Simulation summary

| Formula | Space group | Case | Theory | Remark | Result | experiment |
|---|---|---|---|---|---|---|
| tetragonal sodium thioantimonate | - | - | SCAN | - | a 7.089 Å; cell length c 7.303 Å | a = 7.167, c = 7.299 Å (298 K, powder XRD) |
| half-Heusler LuPtBi | F-43m | - | SCAN | - | a 6.567 Å | a = 6.58 Å (half-Heusler (MgAgAs type), single crystal, X-ray diffraction) |
| alpha-BiBO | C2 | - | B3LYP | it relaxed far from the starting structure | calculated energy gap 5.7 eV | band gap = 4.55 eV (single crystal) |
| layered perovskite strontium pyroniobate | Cmc2₁ | - | r2SCAN | - | a 3.961 Å; cell parameter along the b axis 26.878 Å; cell length c 5.736 Å | a = 3.933, b = 26.726, c = 5.683 Å (diffraction, on the paper's own axes) |
| AgBiP₂S₆ | P1̄ | cell and ions relaxed in r2SCAN+rVV10 | HLE17 | - | calculated smallest direct gap 1.88 eV | band gap = 1.7 eV (powder, 295 K, diffuse reflectance) |
| alpha-MgH2 | P42/mnm | on the r2SCAN structure | DD-r²SCANH | - | calculated energy gap 6.2 eV | - |
| aluminium bromide | P2₁/c | - | MACE-MPA-0 (a learned potential that was trained on PBE), at its own relaxed structure and not DFT's | - | cell volume per atom 45 Å³ per atom | volume = 33.86 Å³/atom (diffraction) |
| UN | Fm-3m | - | MACE-MPA-0 (a learned potential that was trained on PBE), at its own relaxed structure and not DFT's | - | cell volume per atom 14 Å³ per atom | volume = 14.62 Å³/atom (diffraction) |
| Tl₂BiP₂S₇ | C2/c | - | r²SCAN+rVV10 | - | a 23.042 Å; cell parameter along the b axis 6.690 Å; cell length c 18.422 Å; crystallographic angle β 121.01 deg | - |
| rock-salt potassium iodide | - | cell and ions relaxed in r2SCAN+rVV10 | r²SCANh | - | calculated smallest direct gap 5.23 eV | band gap = 6.34 eV (rock salt, mostly low-temperature values) |
| AuGa₂ | Fm3̄m | - | rev-vdW-DF2 | - | K0 70 GPa | - |
| D03 Fe₃Ga | - | - | vdW-DF-cx | - | aggregate shear modulus 67.3 GPa; aggregate Young's modulus 181 GPa; isotropic Poisson's ratio 0.347; second-order elastic constant C11 221 GPa; second-order elastic constant C12 185 GPa; second-order elastic constant C13 185 GPa | - |
| magnetoplumbite-type strontium ferrite | - | - | r2SCAN | the highest polar mode's | TO phonon wavenumber at the Brillouin zone centre 665 cm-1 | - |
| CuAs2O4 | P42/mbc | - | vdW-DF-cx | - | second-order elastic constant C33 143 GPa; second-order elastic constant C44 6.2 GPa; second-order elastic constant C66 24.1 GPa | - |
| baryte (barium sulfate) | - | - | PBE+D3 | - | second-order elastic constant C33 104 GPa; second-order elastic constant C44 5.0 GPa; second-order elastic constant C66 21.6 GPa | - |
| γ-titanium aluminide | - | - | BLYP | - | cell volume per atom 17 Å³ per atom | - |
| pyrochlore Sn₂Ta₂O₇ | - | using the r²SCAN-relaxed structure | B3LYP | - | calculated smallest direct gap 2.91 eV | - |
| xenotime yttrium orthophosphate | - | - | HSE06 | - | a 6.910 Å; cell length c 6.006 Å | a = 6.885, c = 5.982 Å |
| Bi₇O₅F₁₁ | C2 | - | HSEsol | - | calculated energy gap 5.3 eV | band gap = 4.05 eV (UV-vis diffuse reflectance) |
| YCo₃B₂ | P6/mmm | - | revPBE+D3 | - | spin moment at the Co site 0.00 μ_B | - |
| trigonal strontium digermanide | - | - | revPBE+D3 | - | heat of formation -0.6 eV per atom | - |
| CsGeB₃O₇ | Pna2₁ | - | PBE | - | calculated energy gap 4.6 eV | band gap = 5.76 eV |
| Na3Sn2ClF6 | R-3c | - | vdW-DF-cx | - | cell volume per atom 17 Å³ per atom | - |
| 1T-TiTe2 | P-3m1 | - | revTPSS | - | net spin moment 0.0 μ_B/atom | - |